{"formula": "trigonal In₄P₂AsSb", "sg": "P3m1", "xc": "GFN1-xTB (tight binding)", "remark": "without LO-TO splitting", "highest zone-center phonon frequency [cm⁻¹]": 335}
{"formula": "tetragonal BaAl₂Te₄", "sg": "I422", "xc": "r2SCAN meta-GGA", "remark": "without LO-TO splitting", "highest zone-center phonon frequency [cm⁻¹]": 353}
{"formula": "InAlPAs", "sg": "R3m", "case": "-1% biaxial strain in the (0001) plane", "xc": "r2SCAN meta-GGA", "remark": "without LO-TO splitting", "highest zone-center phonon frequency [cm⁻¹]": 422}
{"formula": "3R-TaS2", "sg": "R3m", "case": "-1% uniaxial strain along [0001]", "xc": "r²SCAN+D3(BJ)", "remark": "without LO-TO splitting", "highest zone-center phonon frequency [cm⁻¹]": 409, "expt.": "unstrained TaS2 (2H, P63/mmc): highest zone-centre phonon 400 cm⁻¹ (Raman spectroscopy)"}
{"formula": "trigonal WNbAl₁₀", "sg": "P312", "xc": "HSE06 hybrid DFT", "remark": "without LO-TO splitting", "highest zone-center phonon frequency [cm⁻¹]": 402}
{"formula": "tetragonal LiAgSc₂S₄", "sg": "I4̄", "xc": "r²SCAN+D3(BJ)-ATM", "remark": "without LO-TO splitting", "highest zone-center phonon frequency [cm⁻¹]": 360}
{"formula": "CaMn2As2", "sg": "P-3m1", "xc": "r2SCAN meta-GGA", "remark": "not the ground state; without LO-TO splitting", "highest zone-center phonon frequency [cm⁻¹]": 209}
{"formula": "Cd2SiS4", "sg": "I-42m", "xc": "r²SCAN+D3(BJ)-ATM", "remark": "without LO-TO splitting", "highest zone-center phonon frequency [cm⁻¹]": 534}
{"formula": "rhombohedral InAlO₃", "sg": "R3m", "case": "at 12 GPa", "xc": "DFT (PBEsol)", "remark": "without LO-TO splitting", "highest zone-center phonon frequency [cm⁻¹]": 701}
{"formula": "chalcopyrite CuAlSe₂", "sg": "I4̄2d", "case": "+2.25% uniaxial strain along [110]", "xc": "LC-ωPBE", "remark": "without LO-TO splitting", "highest zone-center phonon frequency [cm⁻¹]": 387}
{"formula": "trigonal AcScTeO₆", "sg": "P312", "case": "+2% uniaxial strain along [0001], other dimensions held", "xc": "DFT (PBEsol)", "remark": "without LO-TO splitting", "highest zone-center phonon frequency [cm⁻¹]": 666}
{"formula": "Cd2SnS2Te", "sg": "P3m1", "case": "on the lattice of Cd2ZnS2Te", "xc": "PET-OMAD-S (machine-learned potential)", "remark": "without LO-TO splitting", "highest zone-center phonon frequency [cm⁻¹]": 325}